Simulation summary

Measurements on BaO3Sb (Fm-3m) find a smallest direct gap of 2.54 eV (breathing-distorted cubic perovskite, powder, 300 K, diffuse reflectance spectroscopy).
Task: estimate the DFT-HSE06 result for BaO3Sb in Fm-3m, #225.
Answer: theoretical least direct gap 2.70 eV and theoretical band gap with spin-orbit coupling 1.45 eV

Task: estimate the DFT-r2SCAN result for KHF2 (potassium acid fluoride) in Pnnm, #58.
Answer: net magnetic moment 0.00 μB/atom